Calculated properties

| crystal | space group | case | functional | remark | result | measured |
|---|---|---|---|---|---|---|
| NbTi3N4 | P4/mmm | on the lattice of HfTi3N4 | DFT-PBE | - | density of states within about 0.2 eV of the Fermi level 0.428 states/eV per atom | - |
| orthorhombic Li5Mg3 | Cmmm | - | DFT (LDA) | - | energy of formation -0.1 eV per atom | - |
| tetragonal ordered In0.5Ga0.5N | P-4m2 | - | DFT-PBEsol | - | lowest optical phonon at the zone centre (negative if imaginary) 145.7 cm⁻¹ | - |
| rhombohedral RbSe3Cl | R3m | - | DFT (LDA) | - | theoretical band gap 0.8 eV | - |
| Heusler ScPd2In | Fm-3m | - | DFT (LDA) | - | energy of formation -0.9 eV per atom | - |
| trigonal InAuCuSn | P3m1 | - | DFT-PBEsol | - | volume 20 Å³ per atom | - |
| bcc potassium metal | - | P = 3 GPa | DFT-r2SCAN | - | resistivity at 300 K 3 μΩ cm | K (Im-3m) at ambient pressure: resistivity = 7.2 μΩ cm (293 K) |
| trigonal BaGaGeH | P3m1 | - | r²SCAN0 | doubtful | theoretical smallest direct gap 1.621 eV | - |
| rock salt calcium sulphide | - | - | PET-MAD-S 1.6 (machine-learned potential) | - | volume 23 Å³ per atom | volume = 23.03 Å³/atom (diffraction) |
| cubic barium fluoride | Fm-3m | -3% biaxial strain in (111), no Poisson relaxation | B3LYP | - | theoretical band gap 9.3 eV | unstrained BaF2 (cubic fluorite, Fm-3m): band gap = 11.0 eV |
| hexagonal ordered Si0.5Ge0.5 | P-6m2 | - | DFT-r2SCAN | - | lattice constant a 3.905 Å; lattice constant c 6.452 Å; density 3.925 g/cm³; mean distance to the nearest neighbour 2.380 Å; shortest distance from Ge to its first shell of neighbours 2.396 Å; longest distance from Ge to its first shell of neighbours 2.467 Å | - |
| Ti3AlB | Pm-3m | on the lattice of Ti3AlC | DFT-PBEsol | - | mean distance to the nearest neighbour 2.242 Å; mean distance from the B site to its 6 nearest neighbours 2.071 Å | - |
| trigonal ZrTa2C3 | P-3m1 | - | DFT-r2SCAN | - | resistivity at 300 K 21 μΩ cm | - |
| defect chalcopyrite CdGa2S4 | I-4 | - | DFT (LDA) | - | volume 21 Å³ per atom | volume = 22.37 Å³/atom (diffraction) |
| trigonal HfSiC2 | P3m1 | uniaxial [1-100] strain of -0.8% | DFT-PBEsol | - | longitudinal speed of sound in a polycrystal 5.863 km/s; transverse speed of sound in a polycrystal 2.863 km/s; elastic Debye temperature 407.2 K | - |
| trigonal calcium metatantalate (CaTa2O6) | P-31m | - | DFT-PBEsol | - | elastic constant C13 59.24 GPa; elastic constant C33 106.4 GPa; elastic constant C44 42.87 GPa; Poisson's ratio (Hill average) 0.296; longitudinal speed of sound in a polycrystal 5.117 km/s; transverse speed of sound in a polycrystal 2.753 km/s | - |
| antifluorite potassium sulphide | - | - | mBJ | doubtful | hole mass (harmonic mean over directions) 5.385 m_e | - |
| hexagonal Ti2Li | P6_3/mmc | - | DFT-PBE | - | density of states within about 0.2 eV of the Fermi level 1.475 states/eV per atom; spin polarisation near the Fermi level -1.91 %; largest spin moment on one atom 0.446 μB | - |
| trigonal ordered Si0.5Sn0.5 | P3m1 | - | PET-OMAD-S (machine-learned potential) | - | volume 27 Å³ per atom | - |
| GeSiC2 | P-4m2 | +0.5% uniaxial strain along [001] | vdW-DF-cx | - | volume 11 Å³ per atom | - |
| NaInO2 | R-3m | - | PET-OMAD-S (machine-learned potential) | - | bulk modulus 93 GPa | - |
| half-Heusler lithium zinc arsenide | - | - | GW (G0W0@PBE) | - | theoretical band gap 1.4 eV | band gap = 1.51 eV |
| α-titanium | - | - | EAM (force field) | - | volume 18 Å³ per atom | volume = 17.64 Å³/atom (diffraction) |
| TiAl3-type TaGa3 | - | - | DFT-PBEsol | - | bulk modulus 142 GPa | - |
| tetragonal Ta2TiC3 | I4/mmm | - | DFT-PBE | - | volume 11 Å³ per atom | - |
| cubic ZnPt | Pm-3m | - | WC | doubtful | mean Fermi velocity 6.226 10⁵ m/s | - |
| zinc blende gallium(III) arsenide | - | +0.75% [110]/[001] shear strain | PET-OMat-S+D3(BJ) (machine-learned potential) | - | mean lattice thermal conductivity at 300 K 35.52 W/(m K); mean lattice thermal conductivity at 300 K with a single isotope of each element 36.24 W/(m K) | unstrained GaAs (F-43m): thermal conductivity = 0.46 W/(cm K) (high resistivity) |
| 3R-CaGe2 | R-3m | - | DFT-r2SCAN | - | volume 24 Å³ per atom | - |
| trigonal Ga2AlN3 | P3m1 | under biaxial strain of +2% in the (0001) plane | DFT-PBEsol | - | strain normal to the (0001) plane -0.825 % | - |
| CrB-type calcium monosilicide | - | P = 4 GPa | DFT-PBEsol | - | resistivity at 300 K 29 μΩ cm | CaSi (Cmcm) at ambient pressure: resistivity = 282 μΩ cm (polycrystal, 273 K) |
| Zn3HgTe4 | P-43m | - | PBEsol+D3(BJ) | doubtful: it includes the strain energy of another functional's geometry | energy of mixing from ZnTe and HgTe in the F-43m structure 9.429 meV/atom | - |
| rhombohedral ordered Mg0.5Zn0.5Se | R-3m | - | DFT-PBEsol | - | bulk modulus 73 GPa | - |